orthorhombic Ca$_{2}$OF$_{2}$ [Cmmm, orthorhombic], external pressure of 3 GPa by DFT-r2SCAN -> a 3.563 Å, cell parameter along the b axis 12.86 Å, c-axis length 2.993 Å, density 3.249 g/cc, ⟨d$_{NN}$⟩ 2.286 Å, minimum first-shell distance around Ca 2.192 Å
rhombohedral Li$_{2}$TaNbO$_{6}$ (lithium tantalum niobium oxide) [R3, rhombohedral], (0001)-plane biaxial strain: -0.5% by DFT-PBEsol -> a 5.175 Å, c-axis length 14.21 Å, density 5.801 g/cc, ⟨d$_{NN}$⟩ 1.943 Å, minimum first-shell distance around Nb 1.891 Å, longest center-to-vertex distance in the Nb coordination polyhedron 2.107 Å
Tl2Se [P63/mmc], at 0.5 GPa by DFT-PBE -> a 5.474 Å, c-axis length 6.926 Å, density 9.012 g/cc, ⟨d$_{NN}$⟩ 3.261 Å, average distance from the Tl site to its first coordination shell 3.509 Å [experimental value: Tl2Se (phase not stated) at ambient pressure: density 9.05 g/cm³ (298 K)]
hexagonal NaO (sodium oxide) [P$\bar{6}$2m, hexagonal], (11$\bar{2}$0)-plane biaxial strain: -2.4% by DFT-PBE -> a 6.188 Å, c-axis length 4.400 Å, density 2.614 g/cc, ⟨d$_{NN}$⟩ 1.952 Å, minimum first-shell distance around Na 2.313 Å, longest center-to-vertex distance in the Na coordination polyhedron 2.482 Å [experimental value: unstrained NaO (P-62m): a = 6.22, c = 4.47 Å, density 2.61 g/cm³]
monoclinic HfVO$_{4}$ (hafnium vanadium oxide) [P2$_{1}$, monoclinic] by DFT-PBE -> a 5.591 Å, cell parameter along the b axis 4.742 Å, c-axis length 5.628 Å, density 7.127 g/cc, ⟨d$_{NN}$⟩ 1.924 Å, cell angle beta (conventional cell) 113.6 deg
TaNb2P3 [Cm] by DFT-PBE -> a 11.91 Å, cell parameter along the b axis 3.335 Å, c-axis length 10.05 Å, density 7.968 g/cc, ⟨d$_{NN}$⟩ 2.539 Å, cell angle beta (conventional cell) 106.3 deg
monoclinic Mg$_{4}$ZnCdO$_{6}$ (magnesium zinc cadmium oxide) [Pm, monoclinic], (001)-plane biaxial strain: +0.5% by DFT-r2SCAN -> a 5.314 Å, cell parameter along the b axis 3.057 Å, c-axis length 7.467 Å, density 5.079 g/cc, ⟨d$_{NN}$⟩ 2.118 Å, minimum first-shell distance around Mg 2.073 Å
tetragonal Hf$_{4}$CN$_{3}$ [I4/mmm, tetragonal], external pressure of 12 GPa by DFT-r2SCAN -> a 4.479 Å, c-axis length 8.987 Å, density 14.15 g/cc, ⟨d$_{NN}$⟩ 2.227 Å, minimum first-shell distance around Hf 2.205 Å, longest center-to-vertex distance in the Hf coordination polyhedron 2.288 Å
orthorhombic Tm$_{2}$Ni$_{3}$B$_{2}$C$_{4}$ [Cmmm, orthorhombic] by DFT-PBE -> a 7.428 Å, cell parameter along the b axis 8.050 Å, c-axis length 3.533 Å
cubic Cr$_{6}$Cu$_{2}$CN [Fm$\bar{3}$m, cubic], (111)-plane biaxial strain: +2.4% by DFT-PBEsol -> a 7.572 Å, density 7.128 g/cc, ⟨d$_{NN}$⟩ 2.035 Å, minimum first-shell distance around Cr 1.884 Å, longest center-to-vertex distance in the Cr coordination polyhedron 1.902 Å, strain perpendicular to the (111) plane -2.648 %
orthorhombic ZrSnSi$_{2}$O$_{8}$ [Immm, orthorhombic], (001)-plane biaxial strain: -3% by DFT-PBEsol -> a 5.710 Å, cell parameter along the b axis 6.170 Å, c-axis length 6.535 Å, density 5.685 g/cc, ⟨d$_{NN}$⟩ 1.797 Å, minimum first-shell distance around Zr 1.992 Å
orthorhombic FeCoP (iron cobalt phosphide) [Pnma, orthorhombic] by DFT-PBE -> a 5.690 Å, cell parameter along the b axis 3.514 Å, c-axis length 6.518 Å
Sr2TiSnO6 [I4/m] by DFT-r2SCAN -> a 5.608 Å, c-axis length 8.040 Å, density 5.750 g/cc, ⟨d$_{NN}$⟩ 2.103 Å
monoclinic GaAlO$_{3}$ (gallium aluminum oxide) [Cm, monoclinic], (001)-plane biaxial strain: -4.5% by DFT-PBEsol -> a 11.50 Å, cell parameter along the b axis 2.849 Å, c-axis length 5.949 Å, density 5.087 g/cc, ⟨d$_{NN}$⟩ 1.817 Å, minimum first-shell distance around Ga 1.815 Å
marcasite-type OsP2 [Pnnm], +1% uniaxial strain along [100] by DFT-PBEsol -> a 5.145 Å, cell parameter along the b axis 5.875 Å, c-axis length 2.901 Å, density 9.550 g/cc, ⟨d$_{NN}$⟩ 2.283 Å, minimum first-shell distance around Os 2.341 Å [experimental value: OsP2 (Pnnm): a = 5.084, b = 5.874, c = 2.904 Å (120 K, diffraction, on the paper's own axes); unstrained OsP2 (loellingite, Pnnm): density 9.531 g/cm³ (298 K)]
orthorhombic Al$_{3}$B$_{5}$N$_{8}$ [Amm2, orthorhombic], external pressure of 2 GPa by r2SCAN+D3(BJ) -> a 2.652 Å, cell parameter along the b axis 13.04 Å, c-axis length 9.510 Å, density 2.495 g/cc, ⟨d$_{NN}$⟩ 1.506 Å, minimum first-shell distance around B 1.420 Å
CdCr$_{2}$Se$_{4}$ spinel, -1% uniaxial strain parallel to [111] by DFT-PBE -> a 10.85 Å, density 5.534 g/cc, ⟨d$_{NN}$⟩ 2.566 Å, minimum first-shell distance around Se 2.552 Å, longest center-to-vertex distance in the Se coordination polyhedron 2.645 Å, strain averaged over the two transverse directions 0.292 % [experimental value: unstrained CdCr2Se4 (spinel, Fd-3m): a = 10.721 Å, density 5.675 g/cm³ (298 K)]
SnTe (tin telluride), isolated sheet by DFT (LDA) -> a 4.433 Å, cell parameter along the b axis 4.435 Å, ⟨d$_{NN}$⟩ 2.884 Å, thickness d from the bottommost to the topmost atom 3.143 Å
KLaSn2O6 [Fm-3m] by DFT-PBE (remark: doubtful) -> a 8.199 Å
tetragonal intermetallic Ba$_{3}$Sn$_{2}$ [P4$_{3}$2$_{1}$2, tetragonal], -0.5% uniaxial strain parallel to [001] by DFT-r2SCAN -> a 6.675 Å, c-axis length 17.97 Å, density 5.386 g/cc, ⟨d$_{NN}$⟩ 3.336 Å, minimum first-shell distance around Ba 3.538 Å, longest center-to-vertex distance in the Ba coordination polyhedron 4.656 Å
trigonal InGa$_{4}$AlAs$_{6}$ (indium gallium aluminum arsenide) [P3m1, trigonal], -0.5% uniaxial strain parallel to [0001] by DFT-PBEsol -> a 4.043 Å, c-axis length 19.94 Å, density 5.120 g/cc, ⟨d$_{NN}$⟩ 2.464 Å, minimum first-shell distance around As 2.445 Å, longest center-to-vertex distance in the As coordination polyhedron 2.620 Å
rhombohedral GaAl$_{4}$P$_{4}$As [R3m, rhombohedral], external pressure of 6 GPa by DFT-r2SCAN -> a 3.820 Å, c-axis length 46.79 Å, density 3.172 g/cc, ⟨d$_{NN}$⟩ 2.330 Å, minimum first-shell distance around P 2.321 Å, longest center-to-vertex distance in the P coordination polyhedron 2.333 Å
hexagonal TiWGe (titanium tungsten germanide) [P$\bar{6}$2m, hexagonal] by DFT-r2SCAN -> a 7.028 Å, c-axis length 3.306 Å, density 10.72 g/cc, ⟨d$_{NN}$⟩ 2.591 Å, minimum first-shell distance around W 2.495 Å, longest center-to-vertex distance in the W coordination polyhedron 2.612 Å
monoclinic Ga$_{3}$TeSe$_{2}$ [Cm, monoclinic], (001)-plane biaxial strain: -1.2% by PBE+D3(BJ) -> a 16.09 Å, cell parameter along the b axis 3.841 Å, c-axis length 12.16 Å, density 5.304 g/cc, ⟨d$_{NN}$⟩ 2.484 Å, minimum first-shell distance around Ga 2.430 Å